Calculated properties

With HSE06, we obtain for Mg3BN3 in #123 (+0.75% (100) biaxial strain) a lowest optical phonon at the zone centre (negative if imaginary) of 151.3 cm⁻¹.
With PBEsol+DMFT, we obtain for InCuFe2S4 in #121 (+0.75% (001) biaxial strain) a calculated band gap of 0.00 eV.
With PBEsol, we obtain for KCoF3 in #123 (remark: doubtful: it relaxed to a cell whose proportions differ from the given one's by over 8%) a density of states within about 0.4 eV of the Fermi level of 0.682 states/eV per atom and a largest spin moment on one atom of 2.517 μB. When it is measured, the ordered moment is 3.33 μB (powder, for Co, neutron diffraction).
With PBEsol, we obtain for PbNb6O16 in Amm2 a volume of 12.9 Å³/atom.
Calculations on CdMg3Te4 in #25 with LDA yield a mean electron effective mass of 0.15 m_e.
Calculations on Fe4CoPdMn2 in I4/mmm with r²SCAN (remark: doubtful: it includes the strain energy of another functional's geometry) yield a formation energy of 0.24 eV/atom.
With HSE06, we obtain for Ba2ZnAsSb in #36 (at the lattice parameters of Sr2ZnAsSb) a calculated band gap of 0.54 eV.
Calculations on Cu6SnMoS8 in #216 with HSE06 yield a calculated band gap of 1.77 eV.
With r²SCAN, we obtain for RuIn3 in #136 (+2% (110) biaxial strain) a calculated smallest direct gap of 0.566 eV.
Calculations on C18H10Cl2N2O4 in #14 with r²SCAN+D3(BJ) yield a volume of 10.0 Å³/atom. Measurements on it find a volume of 10.73 Å³/atom (305 K, diffraction).
With LDA, we obtain for Ga2AlAs3 in #119 (+2.4% (001) biaxial strain) a lowest optical phonon at the zone centre (negative if imaginary) of 75.75 cm⁻¹.
With PBEsol, we obtain for Ni12In3Sn in #123 a volume of 12.5 Å³/atom.
Calculations on Na2AgTlF6 in #146 (P = 7.5 GPa) with SG4 yield a mean electron effective mass of 0.57 m_e.
With PBEsol, we obtain for NaMnO2 in #13 (under uniaxial strain of +0.75% in the [001] direction) a lattice constant a of 2.833 Å, a lattice constant b of 6.285 Å, a lattice constant c of 5.581 Å, a density of 4.274 g/cm³, a mean distance to the nearest neighbour of 2.012 Å and a shortest distance from Mn to its first shell of neighbours of 1.904 Å. In experiments on unstrained NaMnO2 (β, Pmmn), the density is 4.2 g/cm³.
With M11, we obtain for Cu2SiSe3 in #14 (+1.5% (001) biaxial strain) (remark: doubtful: the k-points may have missed a band edge, or a crossing of bands) a calculated band gap of 6.52 eV.
Calculations on C8H26Al2N4 in P-1 (+2% biaxial strain in the (001) plane) with r²SCANh yield a calculated smallest direct gap of 4.965 eV.
With PBEsol, we obtain for Gd2CoAl4Sn2 in #139 a calculated band gap of 0.00 eV.
With PBEsol+SOC, we obtain for TiInBr6 in #148 a density of states within about 0.2 eV of the Fermi level of 0.341 states/eV per atom.
Calculations on Ir7In in #225 with PBEsol yield a shear modulus (Hill average) of 180.6 GPa, a Young's modulus (Hill average) of 459.2 GPa, an elastic constant C11 of 516.6 GPa, an elastic constant C12 of 243.8 GPa, an elastic constant C44 of 217.9 GPa and a Poisson's ratio (Hill average) of 0.271.
Calculations on Mo3Mn2 in #123 with r²SCAN (remark: doubtful) yield a formation energy of 0.17 eV/atom.
Calculations on La3YSc2O9 in #156 (at the lattice parameters of La3YLu2O9) with HSEsol yield a calculated band gap of 4.88 eV.
With HSE06, we obtain for MnFeNi4Ga2 in P4/mmm (+2% uniaxial strain along [001]) (remark: doubtful: it relaxed to a cell whose proportions differ from the given one's by over 8%) a net magnetic moment of 1.20 μB/atom.
Calculations on Ca3YNP2 in #71 (under uniaxial strain of -1.5% in the [001] direction) with r²SCAN yield a lattice constant a of 4.574 Å, a lattice constant b of 4.610 Å, a lattice constant c of 14.64 Å, a density of 3.066 g/cm³, a mean distance to the nearest neighbour of 2.514 Å and a shortest distance from N to its first shell of neighbours of 2.287 Å.
Calculations on Zr5Ni2Ag in #115 with GAM yield a volume of 19.5 Å³/atom.